SrAlO(BO$_{3}$) (Ccc2, #37)
functional: PBEsol
volume: 14.2 Å³/atom

LaCrPO$_{6}$ (Cc, #9), temperature: 300
functional: HSE06
share of the heat-carrying phonons' scattering that is by four-phonon collisions at 300 K by the Boltzmann equation in HSE06: 5.1 %
free path beyond which half of the heat is carried at 300 K by the Boltzmann equation in HSE06: 16.4 nm

chalcopyrite copper aluminum diselenide
functional: DD-r2SCANH with spin-orbit coupling
calculated band gap: 2.49 eV
expt.: band gap 2.65 eV

YMoB$_{3}$ (P2$_{1}$/m, #11)
functional: isotropic Eliashberg theory in r2SCAN
superconducting temperature by isotropic Eliashberg theory in r2SCAN, with any correction for spin-orbit coupling: 0.0 K

Sr$_{5}$ZnTl$_{4}$ (P4/mmm, #123)
functional: r²SCAN
shear modulus: 19 GPa
Young's modulus: 47 GPa

IrGe (Pnma, #62)
functional: r²SCAN
formation energy: -0.34 eV/atom
expt.: formation enthalpy -66.2 kJ/mol (by direct synthesis calorimetry)

NiAs-type scandium monotelluride (P6$_{3}$/mmc, #194), wavelength: 555, thickness: 200
functional: PBEsol
yellowness b*: -1
chroma C*: 5
share of sunlight that a flat surface absorbs: 57 %
transmittance of daylight through a film 200 nm thick: 0.00 %
width of the hyperbolic range of photon energy: 0.00 eV
contrast of the reflectance between polarisations at 555 nm: 2 points

melilite-type Sr$_{2}$ZnGe$_{2}$OS$_{6}$
functional: a photodiode's simulation (drift-diffusion, with HSE06's gap and AMSET on r2SCAN's bands)
remark: for evenly absorbed light, since the calculation absorbs none
photodiode bandwidth: 0.50 GHz
saturation current density: 95.2 A/cm²